Q: What does ωB97X give for HfSnS4 (space group P-3m1)?
A: The theoretical widest gap near the Fermi level is 6.463 eV and the theoretical gap between filled and empty levels is 6.463 eV.

Q: What does r²SCAN give for substitutional Ca on the Yb site in C14 YbOs2 (1 of 12 replaced)?
A: The lattice constant a is 5.272 Å, the lattice constant c is 8.697 Å, the mean distance from the doped site to its 16 nearest neighbours is 3.141 Å and the change in volume per atom is 0.131 %.

Task: estimate the rev-vdW-DF2 result for substitutional Li on the Pd site (site 1 of 3) in Sr2Pd4ZnP3 (space group C222) (1 of 12 replaced) (remark: doubtful: it includes the strain energy of another functional's geometry).
Answer: substitution energy -0.3 eV

Q: What does PET-OMat-S (machine-learned potential) give for InAl2N3 (space group Imm2)?
A: The formation energy is -0.9 eV/atom.

Task: estimate the MACE-MPA-0 (machine-learned potential) result for Al7RhNi6Ag2 (space group I-42m).
Answer: volume 13 Å³/atom

Q: What does PET-OMAD-S (machine-learned potential) give for LaAg3Zn2 (space group P6_3/mmc) (remark: without LO-TO splitting)?
A: The highest zone-center phonon frequency is 165 cm-1.

Q: What does HSE give for substitutional Cd on the Ca site in CaAl4 (space group I4/mmm) (1 of 9 replaced)?
A: The substitution energy is 2.1 eV.

Q: What does PBEsol+DMFT give for B2 CoGa?
A: The largest lasting moment of a d shell in the paramagnet is 0.209 μB and the largest instantaneous moment of a d shell is 1.368 μB.

Q: What does HSEsol+SOC give for the (010) surface of ZrGe (space group Cmcm) (20.1 Å film)?
A: The theoretical band gap is 0.0 eV.
In the lab, bulk ZrGe (Pnma) shows a band gap of 0 eV (metallic, no gap).

Task: estimate the r²SCAN result for CaLa3Pt2Si2 (space group Pm).
Answer: formation energy -1.0 eV/atom

Q: What does LDA give for SrPdSb(100) surface (space group I4_1md) (4.5 Å slab) (remark: doubtful)?
A: The density of states within about 0.2 eV of the Fermi level is 0.605 states/eV per atom.

Q: What does r2SCAN+SOC give for a neutral Se-site vacancy (next to 4 In and 2 Sn) in InSn3Se4 (space group P4/mmm) (32-atom cell, chemical potentials of the pure elements) (remark: doubtful: it includes the strain energy of another functional's geometry)?
A: The formation energy is 1.6 eV.

Task: estimate the HISS result for ordered PbSnS1.5Te0.5(100) surface (space group P-1) (20.7 Å slab) (remark: doubtful: the cells may differ in a second way, such as a distortion that only some of them made, so their differences needn't come from the stated change).
Answer: electron affinity 4.2 eV

Task: estimate the GGA-PBEsol result for substitutional Pt on the Au site (next to 8 Au and 4 Cu) in Au4Cu (space group I4/mmm) (1 of 20 replaced).
Answer: substitution energy -0.1 eV

Q: What does r2SCAN+rVV10 give for substitutional Be on the Mg site in anti-bixbyite trimagnesium dinitride (1 of 24 replaced)?
A: The theoretical widest gap near the Fermi level is 2.077 eV and the theoretical gap between filled and empty levels is 2.077 eV.
As measured, undoped Mg3N2 (Ia-3) has a band gap of 2.8 eV.

Q: What does GGA-PBEsol give for TiMoSi(001) surface (space group Pnma) (8.0 Å slab)?
A: The surface energy is 2.6 J/m2.

Q: What does r²SCAN give for KCaBiI6(11-20) surface (space group P312) (11.8 Å slab)?
A: The surface energy is 0.2 J/m2.

Task: estimate the r2SCAN+D3(BJ) result for Y6Cu2Zn3Ag (space group I4mm).
Answer: theoretical band gap 0.0 eV

Q: What does GGA-PBEsol give for Ba2PdGa2(001) surface (space group C2/m) (10.6 Å slab)?
A: The surface energy is 0.6 J/m2.

Task: estimate the PET-OMat-S (machine-learned potential) result for Ga substituting for Al (site 2 of 3) in TaIr4Al5 (space group P4/mmm) (1 in 20).
Answer: substitution energy 0.7 eV

Task: estimate the PET-OMat-S+D3(BJ) (machine-learned potential) result for InGa2Te2Se (space group Cm).
Answer: volume 30 Å³/atom

Q: What does PET-MAD-S 1.6 (machine-learned potential) give for La2Ni2In(100) surface (space group P4/mbm) (7.5 Å slab)?
A: The surface energy is 1.0 J/m2.

Q: What does GGA-PBEsol give for LiBaBi (space group P63/mmc)?
A: The elastic Debye temperature is 200.9 K.

Task: estimate the r²SCAN result for NbMnIrAl (space group F-43m).
Answer: density of states within about 0.2 eV of the Fermi level 0.041 states/eV per atom, shear modulus (Hill average) 129.2 GPa, Young's modulus (Hill average) 328.9 GPa, elastic constant C11 406.9 GPa, elastic constant C12 159.0 GPa and elastic constant C44 132.8 GPa